First-principles data

1. orthorhombic Co₂MnRe (space group Cmcm, no. 63): r²SCAN bulk modulus 220 GPa
2. rhombohedral AsCdLi₃Se (space group R-3m, no. 166): r²SCAN+rVV10 bulk modulus 42 GPa
3. monoclinic C₃TaTi₅ (space group C2/m, no. 12): r²SCAN bulk modulus 207 GPa
4. orthorhombic Na₂O₅Ti₂ (space group Ima2, no. 46): r²SCAN bulk modulus 89 GPa
5. tetragonal Al₃Li₂Ni₂ (space group I4/mmm, no. 139): r²SCAN bulk modulus 53 GPa
6. tetragonal GeSiSr₄ (space group P4/mmm, no. 123): r²SCAN bulk modulus 30 GPa
7. Li2O (space group P42/mnm): r²SCAN bulk modulus 71 GPa [experimental value: Li2O (Fm-3m): bulk modulus = 82 GPa (300 K, from elastic constants by inelastic neutron scattering)]
8. orthorhombic Ge₅Tc₃ (space group Pnna, no. 52): r²SCAN bulk modulus 185 GPa
9. orthorhombic O₅Y₂Zr (space group Pnma, no. 62): r²SCAN bulk modulus 187 GPa
10. Cs3RbTe (space group Pm-3m): r²SCAN+rVV10 bulk modulus 6 GPa
11. monoclinic Cr₄O₁₃Rb₂ (space group P2₁/c, no. 14): r²SCAN bulk modulus 15 GPa
12. monoclinic O₆TaTiTl (space group P2₁/c, no. 14): r²SCAN+U bulk modulus 166 GPa
13. orthorhombic AlCaO₄Y (space group Aem2, no. 39): r²SCAN bulk modulus 167 GPa
14. BaCdSiTe4 (space group Ama2): r²SCAN+rVV10 bulk modulus 20 GPa
15. Pt2B (space group P-3m1): r²SCAN+rVV10 bulk modulus 237 GPa
16. triclinic NiO₆Sc₃ (space group P-1, no. 2): r²SCAN bulk modulus 182 GPa
17. Sr7Pt7ScGaF48 (space group P1): r²SCAN bulk modulus 25 GPa
18. orthorhombic FeGa₃Ni₈ (space group Immm, no. 71): r²SCAN bulk modulus 197 GPa
19. orthorhombic Cs₂O₃Zr (space group Cmce, no. 64): r²SCAN+rVV10 bulk modulus 29 GPa
20. Sc3CuZn2N (space group Fd-3m): r²SCAN bulk modulus 113 GPa
21. rhombohedral F₆GeZn (space group R-3, no. 148): r²SCAN bulk modulus 36 GPa
22. monoclinic Hf₂₉N₄₀Ru (space group C2/m, no. 12): r²SCAN bulk modulus 209 GPa
23. tetragonal AgCuPd₂ (space group P4/mmm, no. 123): r²SCAN+rVV10 bulk modulus 164 GPa
24. monoclinic Pd₂₀Sn₁₃ (space group C2, no. 5): r²SCAN bulk modulus 133 GPa
25. monoclinic Cr₃Ni₂O₁₂ (space group P2₁/c, no. 14): r²SCAN bulk modulus 49 GPa
26. Gd5Si3 (space group P63/mcm): r²SCAN bulk modulus 69 GPa
27. triclinic I₁₉IrLi₂O₁₄Y₁₄ (space group P-1, no. 2): r²SCAN bulk modulus 31 GPa
28. monoclinic Ni₃Pt₉ScTi₃ (space group C2/m, no. 12): r²SCAN bulk modulus 232 GPa
29. monoclinic Cu₂Ni₂O₆Te (space group C2/m, no. 12): r²SCAN+U bulk modulus 116 GPa
30. triclinic Cu₃Ga₂Ge₅Ni₈Zn (space group P1, no. 1): r²SCAN bulk modulus 154 GPa
31. orthorhombic Al₂BiLaO₆ (space group Cmc2₁, no. 36): r²SCAN bulk modulus 167 GPa
32. Sn4As3 (space group R-3m): r²SCAN+rVV10 bulk modulus 55 GPa